DFT results

## kesterite Cu2ZnGeS4 in I-4
DSH results
theoretical max. energy gap near EF: 2.286 eV
theoretical energy of the lowest unoccupied state relative to the highest occupied state: 2.286 eV
expt.: band gap = 2.07 eV (300 K, optical transmission)

## ordered Hg0.25Zn0.75S in P-43m, Cd(Hg) defect, on 1 of 4 sublattice sites
r2SCAN+D3(BJ)-ATM+SOC results
theoretical max. energy gap near EF: 1.903 eV
theoretical energy of the lowest unoccupied state relative to the highest occupied state: 1.903 eV

## MgGeNb2O8 in Cm, neutral V(Nb) defect (site 1 of 2), 36-atom supercell
PBEsol0 results
remark: doubtful
theoretical max. energy gap near EF: 1.482 eV

## ordered Mg0.5Zn0.5S in P-4m2, Sb(S) defect, on 1 of 16 sublattice sites
r2SCANh results
remark: doubtful
theoretical max. energy gap near EF: 1.350 eV

## Rb3LaCl6 in R-3
PBEsol results
theoretical max. energy gap near EF: 4.917 eV
theoretical energy of the lowest unoccupied state relative to the highest occupied state: 4.917 eV

## Mg2SiO4 in P-3m1
mBEEF results
theoretical max. energy gap near EF: 5.824 eV
theoretical energy of the lowest unoccupied state relative to the highest occupied state: 5.824 eV
expt.: Mg2SiO4 (forsterite, olivine, Pnma): band gap = 8.8 eV (approximate)

## BaAgAuSnSe4 in C2, neutral V(Ag) defect, 32-atom supercell
HSE06 results
theoretical max. energy gap near EF: 0.938 eV
theoretical energy of the lowest unoccupied state relative to the highest occupied state: 0.000 eV

## Mg2Si in Fm-3m
r2SCAN results
theoretical max. energy gap near EF: 0.438 eV
theoretical energy of the lowest unoccupied state relative to the highest occupied state: 0.438 eV
expt.: band gap = 0.77 eV (antifluorite, 0 K, indirect)

## Ga2AlP2As in Pmm2, In(Al) defect (next to 2 As and 2 P), on 1 of 4 sublattice sites
HISS results
theoretical max. energy gap near EF: 2.223 eV
theoretical energy of the lowest unoccupied state relative to the highest occupied state: 2.223 eV

## CdSnGe2O7 in Imma
DD-RSH-CAM results
theoretical max. energy gap near EF: 3.798 eV
theoretical energy of the lowest unoccupied state relative to the highest occupied state: 3.798 eV

## Hg4ZnSeTe4 in I-4, neutral V(Te) defect, 30-atom supercell
LDA results
theoretical max. energy gap near EF: 0.319 eV
theoretical energy of the lowest unoccupied state relative to the highest occupied state: 0.319 eV

## Li2CeN2 in P-3m1, C(N) defect, on 1 of 12 sublattice sites
HSE06 results
theoretical max. energy gap near EF: 1.435 eV
theoretical energy of the lowest unoccupied state relative to the highest occupied state: 0.825 eV
total magnetic moment per cell: 1 Bohr magnetons
largest on-site spin moment: 0.319 Bohr magnetons